Computed values

Task: estimate the DFT-LDA result for a (0001) film of La$_3$Sc (ca. 8 Å thick, outermost lanthanum exchanged for lutetium).
Answer: E$_{vac}$ − E$_F$ 3.67 eV

Task: estimate the hybrid DFT (HSE06) result for cubic MnSe (manganese(II) selenide) (#225).
Answer: theoretical E$_g$ 0.00 eV
Experimentally, MnSe (NaCl type, Fm-3m) has a band gap of 2.5 eV.

Task: estimate the DFT (PBEsol) result for a substitutional Ag impurity at the Pb site in rhombohedral PbSn (#166) (sublattice concentration 1/16).
Answer: lattice parameter along the a axis 3.400 Å, length of lattice vector c 16.62 Å, average nearest-neighbor distance at the 12-coordinate dopant site 3.271 Å and change in cell volume per atom -1.196 %

Q: What does DFT (PBEsol) give for hexagonal PtPdSi (#189)?
A: The density of states N(E) averaged over approximately E$_F$ ± 0.2 eV is 0.180 states/eV per atom, the polycrystalline shear modulus in the Voigt-Reuss-Hill approximation is 59.78 GPa, the E$_{VRH}$ is 164.7 GPa, the single-crystal elastic constant C11 is 300.4 GPa, the single-crystal elastic constant C12 is 211.0 GPa and the single-crystal elastic constant C13 is 195.2 GPa.

Q: What does PET-OMAD-S (machine-learned potential) give for Ge substituting for Si in 3C-SiC (F-43m) (1 in 16)?
A: The substitution energy E$_{sub}$ is 1.37 eV.

Q: What does DFT (PBE) give for the (100) face of monoclinic YSc$_4$N$_5$ (#12) (t$_{film}$ = 9.4 Å)?
A: The ionization potential (IP) is 3.77 eV.

Task: estimate the PBE+D3(BJ) result for a neutral Se-on-W antisite defect (site 3 of 4) in trigonal W$_4$S$_5$Se$_3$ (#156) (supercell size: 36 atoms, reference: pure elements).
Answer: defect formation energy 5.10 eV

Task: estimate the DFT (PBE) result for Se substituting for N (site 2 of 4) in Ti4HfCN4 (R3m) (25% Se).
Answer: lattice parameter along the a axis 3.162 Å, length of lattice vector c 40.39 Å, average nearest-neighbor distance at the 6-coordinate dopant site 2.673 Å and change in cell volume per atom 14.52 %

Q: What does hybrid DFT (HSE06) give for the (11$\bar{2}$0) face of hexagonal CaCdAsBr (#187) (t$_{film}$ = 4.8 Å)?
A: The EA is 2.58 eV.

Q: What does SevenNet-0 (machine-learned potential) give for a neutral Hf vacancy (site 3 of 3) in HfTiN2 (P1) (24-atom cell, from the pure elements)?
A: The defect formation energy is 3.30 eV.

Task: estimate the PBE+D3(BJ)+SOC result for monoclinic In$_3$P$_2$As (#8) (remark: doubtful: it includes the strain energy of another functional's geometry).
Answer: heat of formation -0.17 eV/atom

Q: What does DFT (PBEsol) give for chalcopyrite AgInS2 (I-42d)?
A: The heat of formation is -0.44 eV/atom.

Task: estimate the HSE06@PBE result for the (10$\bar{1}$0) face of trigonal NaLi$_2$H$_3$ (#164) (t$_{film}$ = 13.1 Å).
Answer: theoretical E$_g$ (direct) 4.039 eV

Task: estimate the DFT (PBEsol) result for the (11$\bar{2}$0) face of trigonal YAl$_2$Si$_2$ (#164) (t$_{film}$ = 4.2 Å) (remark: doubtful).
Answer: density of states at the Fermi energy 0.417 states/eV per atom

Task: estimate the DFT (PBEsol) result for a substitutional Si impurity at the In site in orthorhombic InGaAlN$_3$ (#44) (sublattice concentration 1/5).
Answer: theoretical widest DOS gap near the Fermi level E$_F$ 1.529 eV and theoretical E$_{LUMO}$ − E$_{HOMO}$ 0.000 eV

Task: estimate the DFT (r2SCAN) result for a substitutional Na impurity at the K site in orthorhombic KHg$_2$ (#74) (sublattice concentration 1/8).
Answer: substitution energy E$_{sub}$ 0.24 eV

Q: What does PBE+D3(BJ) give for a neutral Ge-on-C antisite defect (site 3 of 4) in monoclinic GeSi$_4$C$_4$Sn (#8) (30 atoms/cell)?
A: The density of states N(E) averaged over approximately E$_F$ ± 0.4 eV is 0.150 states/eV per atom.

Task: estimate the DFT (PBEsol) result for the (010) surface of WMo (Cmmm) (13.5 Å film).
Answer: density of states N(E) averaged over approximately E$_F$ ± 0.2 eV 0.684 states/eV per atom

Task: estimate the DFT (PBE) result for the (010) face of orthorhombic Hf$_3$WO$_8$ (#65) (t$_{film}$ = 3.5 Å).
Answer: specific surface energy 1.13 J m-2

Q: What does DFT (PBE) give for the (100) face of orthorhombic Si$_2$C (disilicon carbide) (#44) (t$_{film}$ = 4.8 Å)?
A: The specific surface energy is 1.78 J m-2.

Task: estimate the MS2 result for orthorhombic TiTaAl$_4$ (#38).
Answer: density of states N(E) averaged over approximately E$_F$ ± 0.4 eV 0.414 states/eV per atom

Task: estimate the SevenNet-l3i5 (machine-learned potential) result for the (11$\bar{2}$0) face of rhombohedral SrCa$_3$O$_4$ (#166) (t$_{film}$ = 5.2 Å).
Answer: specific surface energy 1.49 J m-2

Task: estimate the DFT (PBE) result for rhombohedral CrMnTe$_2$ (#160).
Answer: net magnetic moment μ 2.25 Bohr magnetons per atom

Q: What does DFT-LDA give for rhombohedral NaCrSe$_2$ (#166)?
A: The atomic volume is 19.4 Å3/atom.
In the lab, NaCrSe2 (R-3m) shows a volume of 20.50 Å³/atom (300 K, diffraction).

Q: What does AM05 give for the (0001) surface of InAl3 (P63/mmc) (5.1 Å film) (remark: doubtful: it includes the strain energy of another functional's geometry)?
A: The specific surface energy is 0.61 J m-2.

Task: estimate the LAK result for In substituting for Rh in RhPtO4 (Cmmm) (1 in 4).
Answer: density of states N(E) averaged over approximately E$_F$ ± 0.4 eV 0.465 states/eV per atom

Q: What does PET-MAD-S 1.6 (machine-learned potential) give for In5PAs3Sb (R3m)?
A: The wavenumber of the lowest-lying optical phonon at the Brillouin zone centre (negative if imaginary) is 29.68 cm^-1.

Q: What does DFT (PBEsol) give for trigonal FeCo$_2$Si$_6$ (#164)?
A: The wavenumber of the lowest-lying optical phonon at the Brillouin zone centre (negative if imaginary) is 94.85 cm^-1.

Task: estimate the revPBE+D3 result for a substitutional Zn impurity at the Al site in trigonal GaAlP$_2$ (#156) (sublattice concentration 1/9) (remark: doubtful: it includes the strain energy of another functional's geometry).
Answer: substitution energy E$_{sub}$ 1.17 eV

Q: What does DFT (PBE) give for orthorhombic TiNiGe$_2$ (#31)?
A: The density of states N(E) averaged over approximately E$_F$ ± 0.2 eV is 0.418 states/eV per atom.

Task: estimate the DFT (PBE) result for hexagonal Ti$_4$AlGeC$_2$ (#187) (-1.2% biaxial strain in the (0001) plane, indexed on the ordered cell).
Answer: lattice parameter along the a axis 3.041 Å and length of lattice vector c 13.46 Å

Task: estimate the PBE+D3(BJ) result for a neutral missing N atom (next to 3 Ge) in hexagonal Ge$_3$Si$_3$N$_8$ (#174) (supercell size: 28 atoms, reference: pure elements) (remark: doubtful: it includes the strain energy of another functional's geometry).
Answer: defect formation energy 2.95 eV